Compound  Symmetry  Case  Functional  Remark  Result  experiment
Pd₅AuCu₈  Amm2  at a pressure of 2.5 GPa  r²SCAN  -  density of electronic states g(E) within roughly 0.4 eV on either side of the Fermi level 0.373 states/eV per atom  -
MnGa2BiO8  Cmmm  -  PBEsol  -  min. optical phonon freq. at Γ (imag. as negative) 89.58 cm^-1  -
CrPd₆Au₂  C2/m  -  MACE-MPA-0 (machine-learned potential)  -  G_VRH 50.41 GPa; Hill-averaged Young's modulus 135.6 GPa; Poisson's ratio νH in the Hill approximation 0.345; polycrystalline P-wave velocity 4.112 km s⁻¹; polycrystalline transverse sound velocity 2.001 km s⁻¹; Debye temperature ΘD from the average sound velocity 266.2 K  -
Sb₂AsS₂  C2/m  -  HSEsol  -  computed minimum direct band gap 0.796 eV  -
LaY₄  Cmmm  -  r²SCAN+D3(BJ)-ATM  -  ΔEf 0.03 eV atom⁻¹  -
Ba₂NiAg₃Si₂  P3m1  at a pressure of 4 GPa  r²SCAN-L  -  density of electronic states g(E) within roughly 0.2 eV on either side of the Fermi level 0.436 states/eV per atom  -
BaBiSbO₆  P312  -  r²SCAN  -  computed E_gap 2.29 eV  -
Mg₈Ag₆AlSn  I4/mmm  -  PET-OMAD-S (machine-learned potential)  doubtful: it relaxed to a cell whose proportions differ from the given one's by over 8%  ΔEf -0.20 eV atom⁻¹  -
CdPo  F4̄3m  -  r²SCAN  -  unit-cell edge length a 6.752 angstrom; ρ 6.934 g cm⁻³; mean nearest-neighbour distance 2.924 angstrom  a = 6.665 Å, density = 7.2 g/cm³ (sphalerite)
Ti₂P  Pnma  -  HSE06  doubtful: it includes the strain energy of another functional's geometry  ΔEf -1.19 eV atom⁻¹  -
Sc₂IrCoGa₄  Amm2  -  PBEsol  -  density of electronic states g(E) within roughly 0.2 eV on either side of the Fermi level 0.685 states/eV per atom  -
Cd₂Ge₂Sb₃P  C2  -  HSE06  doubtful: it includes the strain energy of another functional's geometry  ΔEf -0.04 eV atom⁻¹  -